Calculated properties

- BaIn2PdSi (I4mm, no. 107): r2SCAN density 6.81 g/cm³, energy above competing phases 56 meV/atom, cohesive energy 3.71 eV/atom, states at Fermi level 0.42 per eV per atom
- BiTe (P-3m1): optB86b-vdW volume 35 Å³/atom; vs measured: volume 33.89 Å³/atom (diffraction)
- Al2SiTe (I-42d, no. 122): HSE06 calculated least direct gap 1.59 eV, calculated band gap with spin-orbit coupling 1.47 eV, density 3.30 g/cm³, energy above competing phases 36 meV/atom
- Sb2Se3 (P21/c, no. 14): r2SCAN+rVV10 density 5.57 g/cm³, energy above competing phases 25 meV/atom, cohesive energy 3.00 eV/atom; vs measured: Sb2Se3 (Pnma): cohesive energy 2.82 eV per atom (heats of formation); Sb2Se3 (orthorhombic, Pnma): density 5.81 g/cm³